* Al4IrRh3 (P4/mmm, No. 123): r2SCAN meta-GGA density 9.54 g/cm³, formation energy with respect to competing phases 0 meV atom⁻¹, cohesive energy Ec 5.86 eV per atom, D(EF) 0.22 per eV per atom
* BaI2O6 (C2/c, No. 15), NSP calculation: DFT (PBE) cell volume per atom 19.8 Å³ per atom
* Gd4C2SeF2 (R-3m, No. 166): r2SCAN meta-GGA E_form -2.01 eV per atom
* Li4Ge (I4/m, No. 87): r2SCAN meta-GGA E_form -0.33 eV per atom
* BaP2N4 (Ama2, No. 40): r2SCAN meta-GGA cell volume per atom 13.1 Å³ per atom
* MnFeGe2 (P21): r2SCAN meta-GGA magnetic moment per atom 1.19 μB per atom
* Mn2Na3Cl8 (C2/c, No. 15): r²SCAN+U maximum spin polarization of the current over all directions 0.0 %, largest altermagnetic splitting between spin-up and spin-down bands 0.00 eV, average altermagnetic (AM) splitting of opposite-spin bands 0.000 eV, E(lowest non-altermagnetic order) − E(lowest altermagnetic order) -0.3 meV per magnetic atom
* EuMoO4 (I41/a): DFT (PBE) cell volume per atom 14.3 Å³ per atom
* V5TiB2 (Pmmn, No. 59): DFT (PBE) theoretical energy gap 0.00 eV
* V2O3 (C2/c): r²SCAN+U cell volume per atom 10.2 Å³ per atom [experiment: volume 10.01 Å³/atom (diffraction)]
* Cr2KF6 (I-4m2, No. 119): r²SCAN+U+rVV10 highest magnetic moment on any atom 3.08 μB, saturation magnetisation μ_0M_s 0.00 T, min(E_non-FM) − EFM -12 meV per magnetic atom
* Mg2Cd3S5 (P3m1): r²SCAN+rVV10 E_form -1.13 eV per atom
* LuOCl (R-3m, No. 166): an optimally tuned hybrid (PBE-based) tuned fraction of short-range exact exchange 46.2 %, spread of the Wannier function used for tuning 1.46 Å²
* RuBaKH7 (P-421m, No. 113): the learned potential PET-MAD, at its own relaxed structure and not DFT's MLIP-optimized volume 13.97 Å³ per atom, ML-potential formation energy at its own relaxed geometry -0.467 eV per atom, energy above hull (E_hull) from relaxation with only a machine learning interatomic potential -31 meV atom⁻¹
* ZnBeGe2N4 (P-42m): HSE06 hybrid DFT theoretical energy gap 3.57 eV
* VRbO2 (I-42d, No. 122): r²SCAN+U highest magnetic moment on any atom 1.48 μB, saturation magnetisation μ_0M_s 0.34 T, min(E_non-FM) − EFM 8 meV per magnetic atom